{"compound": "(1 0 0)-oriented Zn₃BeSe₄ surface", "space_group": "No. 121", "system": "8.3 Å thin film", "method": "HSE06 hybrid DFT", "ionisation energy [eV]": 6.5}
{"compound": "AlGaIn6N6As2", "space_group": "Cm", "method": "HSE06 hybrid DFT", "remark": "doubtful: it includes the strain energy of another functional's geometry", "mixing energy relative to AlIn₃N₃As and GaIn₃N₃As in the Pm structure [meV per atom]": -0.467}
{"compound": "Ti₆C₂NO₃", "space_group": "No. 12", "system": "neutral missing O atom (site 2 of 2), 36-atom cell, chemical potentials of the pure elements", "method": "r2SCAN meta-GGA", "E_f [eV]": 5.1}
{"compound": "Pd₂Ti₄SiGe₃", "space_group": "No. 38", "method": "optB88-vdW", "remark": "doubtful: it includes the strain energy of another functional's geometry", "mixing energy relative to Ti₂PdSi₂ and Ti₂PdGe₂ in the P4/mbm structure [meV per atom]": 2.747}
{"compound": "Ga₂S₂Te", "space_group": "No. 109", "system": "Ga-site Na, 1 in every 16 substituted", "method": "HSE06 hybrid DFT", "computed maximum gap around the Fermi energy [eV]": 1.864, "computed HOMO-LUMO gap [eV]": 1.864}
{"compound": "Ba2Rh5Ge4", "space_group": "Fmmm", "method": "HSE06 hybrid DFT", "DOS within ~0.4 eV of EF [states/eV per atom]": 0.343}
{"compound": "Ga₂BP₃", "space_group": "No. 156", "system": "neutral missing Ga atom (site 4 of 4), 48-site supercell", "method": "MS1", "remark": "doubtful: the moment doesn't fit the electron count, so bands are partly filled on this k-mesh", "total magnetic moment per cell [Bohr magnetons]": 1.151, "maximum local spin moment [Bohr magnetons]": 0.348}
{"compound": "Au3Ag7Ga", "space_group": "P3", "system": "Cd substituting for Ag (next to 7 Ag, 2 Au and 2 Ga), 1 in 21", "method": "DFT (PBEsol)", "DOS within ~0.4 eV of EF [states/eV per atom]": 0.294}
{"compound": "(1 0 0)-oriented GaNiV₄ surface", "space_group": "No. 65", "system": "7.8 Å thin film", "method": "HSE06 hybrid DFT", "DOS within ~0.2 eV of EF [states/eV per atom]": 0.653}
{"compound": "(0 1 0)-oriented AuLa₄Br₅ surface", "space_group": "No. 12", "system": "6.1 Å thin film", "method": "vdW-DF2", "remark": "doubtful: it includes the strain energy of another functional's geometry", "γ_surf [J/m2]": 0.6}
{"compound": "TiW2NbO8", "space_group": "Cmmm", "method": "DFT (PBEsol)", "K0 [GPa]": 273}
{"compound": "Nb3AlC2N2", "space_group": "P3m1", "system": "neutral C vacancy (site 1 of 2), 32-atom cell, from the pure elements", "method": "DFT (PBEsol)", "E_f [eV]": 0.6}
{"compound": "La2GaSb4", "space_group": "P-4m2", "system": "neutral B interstitial, 28-atom cell, from the pure elements", "method": "DFT (PBEsol)", "E_f [eV]": 2.6}
{"compound": "(1 0 0)-oriented BiPd₃ surface", "space_group": "No. 51", "system": "21.1 Å thin film", "method": "r2SCAN meta-GGA", "mean distance to the closest neighbouring atom [Å]": 2.832, "separation of the film's two opposite outermost atomic planes [Å]": 19.05, "shortest interatomic distance [Å]": 2.791}
{"compound": "Ga₃InP₂Sb₂", "space_group": "No. 115", "method": "DFT (PBEsol)", "computed energy gap [eV]": 0.0}
{"compound": "Ga₃AlZnPd₃Sr₂", "space_group": "No. 8", "method": "BEEF-vdW", "remark": "doubtful: it includes the strain energy of another functional's geometry", "E_f [eV atom⁻¹]": -0.6}
{"compound": "GaBaBO₃F₂", "space_group": "No. 176", "system": "Ga-site Zn, 1 in every 6 substituted", "method": "vdW-DF-C09", "total magnetic moment per cell [Bohr magnetons]": 1, "maximum local spin moment [Bohr magnetons]": 0.142}
{"compound": "trirutile-type Ta₂NiO₆", "system": "Ni-site vanadium, 1 in every 4 substituted", "method": "r2SCAN meta-GGA", "total magnetic moment per cell [Bohr magnetons]": 8.946, "maximum local spin moment [Bohr magnetons]": 2.180}
{"compound": "WP2", "space_group": "Cmc21", "method": "r2SCAN meta-GGA", "unit-cell edge length a [Å]": 3.181, "b [Å]": 11.18, "length of lattice vector c [Å]": 4.990, "experimental value": "a = 3.165, c = 4.973 Å (beta, orthorhombic, Cmc21 setting, on the paper's own axes)"}
{"compound": "Fe₃LiC", "space_group": "No. 221", "method": "DFT (PBEsol)", "unit-cell edge length a [Å]": 3.733, "theoretical density [g/cm3]": 5.951, "mean distance to the closest neighbouring atom [Å]": 2.021, "average distance from Li to its 12 nearest neighbors [Å]": 2.640}
{"compound": "Nb₂CN", "space_group": "No. 187", "system": "neutral missing C atom (site 2 of 2), 48-site supercell", "method": "r2SCAN meta-GGA", "DOS within ~0.4 eV of EF [states/eV per atom]": 0.428}
{"compound": "HgCd₂MgTe₄", "space_group": "No. 6", "system": "Mg-site Cu, 1 in every 4 substituted", "method": "r2SCAN+D3(BJ)", "remark": "doubtful", "energy of substitution [eV]": 2.5}
{"compound": "MgZnSi2O6", "space_group": "C2/c", "system": "(110) surface, 12.9 Å film", "method": "HSE06 hybrid DFT", "conduction band minimum below the vacuum level [eV]": 3.0}
{"compound": "(0 1 0)-oriented CaSr₂P₄ surface", "space_group": "No. 43", "system": "8.6 Å thin film", "method": "HSE06 hybrid DFT", "computed energy gap [eV]": 1.7}